anticotunnite Mg2Si
functional: DFT-HSE06
calculated band gap: 0.0 eV
experiment: Mg2Si (Fm-3m): band gap = 0.77 eV (extrapolated to 0 K)

In2Te3 (space group P3m1, No. 156)
functional: HSE06+D3(BJ)
calculated band gap: 0.0 eV
experiment: In2Te3 (α, F-43m): band gap = 1.2 eV (0 K)

InSnSb (space group I4mm, No. 107)
functional: DFT (LDA)
calculated band gap: 0.0 eV

Sr6N2BiP (space group Fm-3m, No. 225)
functional: WC
calculated band gap: 0.4 eV

Fe3N2 (space group R-3c), spins parallel
functional: PBEsol+SOC
calculated band gap: 0.0 eV

Al4GeO4 (space group Cmc21)
functional: DFT-PBEsol
calculated band gap: 2.4 eV

ZnTe (space group P63/mmc, No. 194)
functional: DFT-PBEsol
calculated band gap: 0.0 eV
experiment: ZnTe (F-43m): band gap = 2.26 eV (298 K)

NiCl3 (space group R-3c, No. 167)
functional: HSE12
calculated band gap: 0.0 eV